DFT results

Experiment gives unstrained PdTe (P63/mmc) a volume of 21.17 Å³/atom (diffraction). When NiAs-type PdTe (-2.4% biaxial strain in the (10-10) plane) is calculated with PET-MAD-S 1.6 (machine-learned potential), the cell volume per atom is 22 Å3/atom. When Hf2TiRu3Fe3Si3 (space group Imm2) is calculated with DFT-PBEsol, the cell volume per atom is 13 Å3/atom. When Au2AsPSe8 (space group C2) is calculated with vdW-DF2, the cell volume per atom is 30 Å3/atom. When Sn6S2Se3Te (space group C2/m) is calculated with PET-OMat-S (machine-learned potential), the cell volume per atom is 28 Å3/atom. When La2Cu2Sn (space group Immm) is calculated with DFT-r2SCAN, the cell volume per atom is 24 Å3/atom. When Ti6Al2P (space group P-62m) is calculated with DFT-r2SCAN, the cell volume per atom is 16 Å3/atom. When YCuMnGe2 (space group I-4m2) is calculated with DFT-PBEsol, the cell volume per atom is 17 Å3/atom. When Ti3IrPdIn3 (space group P-6) is calculated with DFT-HSE06, the cell volume per atom is 18 Å3/atom. In experiments on LiIO3 (P63) at ambient pressure, the volume is 13.44 Å³/atom (diffraction). When alpha-LiIO3 (at 5 GPa) is calculated with DFT (LDA), the cell volume per atom is 11 Å3/atom. We ran DFT-PBEsol on Ta4CSb2P (space group P-3m1) and found that its cell volume per atom is 17 Å3/atom. We ran DFT-PBEsol on Zr2TiAu (space group P4/mmm) (+0.8% biaxial strain in the (100) plane) and found that its cell volume per atom is 20 Å3/atom. We ran r²SCAN+D3(BJ)+SOC on InGa2Al3Sb6 (space group P3m1) (at 4 GPa) and found that its cell volume per atom is 28 Å3/atom. Measurements on LaTaO4 (Cmc21) find a volume of 13.63 Å³/atom (diffraction). When LaTaO4 (space group P2/c) is calculated with SOGGA, the cell volume per atom is 13 Å3/atom. In the lab, TaAl3 (I4/mmm) shows a volume of 15.75 Å³/atom (293 K, diffraction). When D022 TaAl3 (space group I4/mmm) is calculated with HISS, the cell volume per atom is 16 Å3/atom. When Ba2RuZnO6 (space group Fm-3m) (+2% uniaxial strain along [111]) is calculated with CHGNet 0.3.0 (machine-learned potential) (remark: not the ground state), the cell volume per atom is 14 Å3/atom. When YSeCl (space group Pmmn) is calculated with DFT (LDA), the cell volume per atom is 27 Å3/atom. Measurements on unstrained LiBeP (P4/nmm) find a volume of 13.15 Å³/atom (diffraction). We ran DFT-PBEsol on LiBeP (space group P4/nmm) (+1.5% uniaxial strain along [001]) and found that its cell volume per atom is 13 Å3/atom. We ran r²SCAN+D3(BJ) on Bi4Sb2S3 (space group P-3m1) and found that its cell volume per atom is 28 Å3/atom. We ran DFT-HSE06 on TaNi2Si2 (space group I4/mmm) and found that its cell volume per atom is 13 Å3/atom. We ran DFT-PBEsol on LiCdInSe3 (space group P1) and found that its cell volume per atom is 26 Å3/atom. We ran DFT-r2SCAN on LaYO2 (space group R-3m) and found that its cell volume per atom is 21 Å3/atom. In the lab, RuAl (Pm-3m) shows a volume of 13.39 Å³/atom (diffraction). When RuAl (space group Pm) is calculated with r²SCAN+SOC, the cell volume per atom is 14 Å3/atom. When AlN (P63mc) at ambient pressure is measured, the volume is 10.43 Å³/atom (diffraction). We ran MEAM (force field) on AlN (space group F-43m) (at 3 GPa) and found that its cell volume per atom is 10 Å3/atom. When KTlCu4Nb2S8 (space group Pm) (+1% biaxial strain in the (100) plane) is calculated with MACE-MPA-0 (machine-learned potential), the cell volume per atom is 25 Å3/atom.